Computed values

NiO8Cl2, sheet
functional: PBE
largest spin moment on one atom: 1.625 μB

CuAu3 in Pm-3m
functional: PBEsol
bulk modulus: 173 GPa

KI in P6$_3$/mmc, #194, external pressure of 1 GPa
functional: PBE+D3
bulk modulus: 15 GPa
experimental value: KI (Fm-3m) at ambient pressure: bulk modulus = 12 GPa (295 K, average of room-temperature measurements in Landolt-Börnstein)

perovskite CaHfO$_3$, under biaxial strain of +1% in the (100) plane
functional: PBE
remark: doubtful: it includes the strain energy of another functional's geometry
energy relative to the unstrained cell: -7.252 meV/atom

BN, sheet
functional: PBE
lowest optical phonon at the zone centre (negative if imaginary): 810.3 cm⁻¹

HgZn$_3$S$_4$ in P3m1, #156
functional: PBE
remark: doubtful
mean electronic relative permittivity: 6.873
long-wavelength refractive index (mean over directions): 2.622

Cu$_5$Zn in P$\bar{3}$m1, #164, (11$\bar{2}$0) biaxial strain, ε$_∥$ = +2.4%, ε$_⊥$ = 0
functional: PBEsol
density of states within about 0.2 eV of the Fermi level: 0.302 states/eV per atom
mean in-plane stress, positive in tension: 7.200 GPa

PbHfO$_2$ in R3m, #160
functional: r2SCAN
remark: doubtful: it includes the strain energy of another functional's geometry
energy of formation: -2.13 eV/atom

YLaN2 in P4/mmm
functional: LDA
volume: 15.9 Å³/atom

NiIn2O4 in Fd-3m
functional: rVV10
energy of formation: -1.32 eV/atom

ScSbSeTe$_2$ in R3m, #160
functional: LDA
energy of formation: -0.80 eV/atom

TaSe$_2$, isolated sheet
functional: PBE
density of states within about 0.2 eV of the Fermi level: 0.595 states/eV per atom
mean in-plane Young's modulus of the sheet: 76.75 N/m

cubic perovskite YAlO3 in Pm-3m
functional: PBE
calculated smallest direct gap: 3.445 eV

hawleyite (CdS)
functional: LDA
remark: doubtful: it includes the strain energy of another functional's geometry
energy relative to the wurtzite structure: 0.55 meV/atom

Ba$_3$Ti$_2$ZrO$_9$ in Cmmm, #65, under biaxial strain of -1.6% in the (001) plane
functional: PBE
remark: doubtful
hole mass (harmonic mean over directions): 1.243 m_e

YScAlN3 in P3m1
functional: PBE
volume: 11.6 Å³/atom

HfTiO4 in Pmc21, -1.5% biaxial strain in the (100) plane
functional: r²SCAN+D3(BJ)-ATM
calculated smallest direct gap: 3.495 eV

LiCuCoO2 in Pnma
functional: PBE+U
energy of formation: -1.35 eV/atom

W$_2$S$_3$Se, isolated sheet, in-plane uniaxial ε = +1%, ⊥ shortest lattice translation
functional: Stillinger-Weber (force field)
energy relative to the unstrained cell: 1.109 meV/atom
uniaxial stress, positive in tension: 1.215 N/m

Ga$_2$AlN$_3$ in P3m1, #156
functional: LDA
volume: 10.8 Å³/atom

BaCaTi$_2$O$_6$ in Pm, #6
functional: rigid-ion Morse (force field)
remark: doubtful
volume: 12.1 Å³/atom

tetragonal BaTiO3 in P4mm, -2.4% biaxial strain in the (001) plane
functional: PBE
volume: 13.7 Å³/atom
experimental value: unstrained BaTiO3 (P4mm): volume = 12.86 Å³/atom (diffraction)

spinel MnCr2S4 in Fd-3m
functional: r2SCAN
remark: not the ground state
mean electron mass: 0.58 m_e

half-Heusler TiNiSi
functional: r2SCAN
hole mass (harmonic mean over directions): 1.025 m_e

Ca$_3$PF$_3$ in Pm$\bar{3}$m, #221
functional: PBEsol
hole mass (harmonic mean over directions): 0.468 m_e
shear modulus (Hill average): 35.53 GPa
Young's modulus (Hill average): 86.41 GPa
elastic constant C11: 117.0 GPa
elastic constant C12: 17.52 GPa

Na$_4$CuPdF$_8$ in P$\bar{1}$, #2
functional: r²SCAN+D3(BJ)-ATM
largest spin moment on one atom: 0.763 μB

HfZrC$_2$ in P4/mmm, #123, [001] axis strained uniaxially by +1%
functional: PBE
lattice constant a: 3.304 Å
lattice constant c: 4.726 Å
density: 9.452 g/cm³
mean distance to the nearest neighbour: 2.336 Å
shortest distance from Hf to its first shell of neighbours: 2.336 Å
longest distance from Hf to its first shell of neighbours: 2.363 Å

NdCrO$_3$ in Pm$\bar{3}$m, #221
functional: SCAN
net moment: 0.00 μB/atom

Ba$_4$HfZrPb$_2$O$_{12}$ in P4/mmm, #123
functional: PBE
remark: doubtful: the gap is so narrow that the bands may be inverted
hole mass (harmonic mean over directions): 1.644 m_e

TaNb$_2$N$_3$ in Cm, #8
functional: r2SCAN
energy of formation: -1.30 eV/atom

PtPd$_2$NiSi$_4$ in Pm, #6, [100] axis strained uniaxially by +1%
functional: MACE-MPA-0 (machine-learned potential)
volume: 14.3 Å³/atom

Bi4Se3Te3 in Pm, +1.5% biaxial strain in the (001) plane
functional: PBE+D3(BJ)
volume: 30.9 Å³/atom